First-principles data

- CrB-type CaSi, -0.8% (001) biaxial strain: GGA-PBEsol a-axis lattice constant 4.438 Å, cell length b 10.57 Å, length of lattice vector c 3.879 Å, mass per unit volume 2.489 g/cm^3, nearest-neighbor distance averaged over all atoms 2.735 Å, shortest bond length from Ca to its first coordination sphere 3.039 Å; vs experiment: CaSi (Cmcm): a = 4.59, b = 10.795, c = 3.91 Å (diffraction, on the paper's own axes); unstrained CaSi (orthorhombic, Cmcm): density = 2.32 g/cm³
- NbRuRhAl intermetallic (P4mm): GGA-PBE average volume per atom 14.8 A^3/atom
- HfVNbN3 (hafnium vanadium niobium nitride) (I4mm): r2SCAN+SOC electronic density of states near the Fermi level (within about 0.2 eV) 0.516 states/eV per atom
- NbCuRhAl (P4mm): r²SCAN average volume per atom 14.2 A^3/atom
- HfSnTiN3 (hafnium tin titanium nitride) (I4mm): r²SCAN E_f -0.90 eV/atom
- ZnGeN2 (R-3m), -0.5% (0001) biaxial strain: GGA-PBEsol calculated bandgap energy 0.81 eV; vs experiment: unstrained ZnGeN2 (Pna21): band gap = 3.2 eV
- Na (Im-3m), started as I-43d: GGA-PBEsol mass per unit volume 1.076 g/cm^3; vs experiment: density = 970 kg/m³ (at STP)
- ordered Ge0.75Si0.25 (P-4m2): GGA-PBEsol average volume per atom 22.0 A^3/atom
- SrGe2 (P-3m1): GGA-PBEsol G_Hill 29.79 GPa, E_VRH 74.81 GPa, C11 102.2 GPa, C12 36.19 GPa, C13 31.08 GPa, C33 68.22 GPa
- TiMo3 (P2/m): EAM (force field) K_0 205 GPa
- ordered Ta0.5Nb0.5C (P-6m2): r²SCAN mass per unit volume 9.440 g/cm^3, nearest-neighbor distance averaged over all atoms 2.133 Å, a-axis lattice constant 3.695 Å, length of lattice vector c 4.432 Å, average of the 4 shortest interatomic distances from the Nb site 2.154 Å
- Al4P3N (R3m): GGA-PBEsol C33 213.3 GPa, C44 40.72 GPa, polycrystalline Poisson's ratio ν (Hill average) 0.303, empirically predicted hardness H_V 6.696 GPa, isotropic aggregate V_P 7.905 km/s, polycrystalline transverse sound velocity 4.204 km/s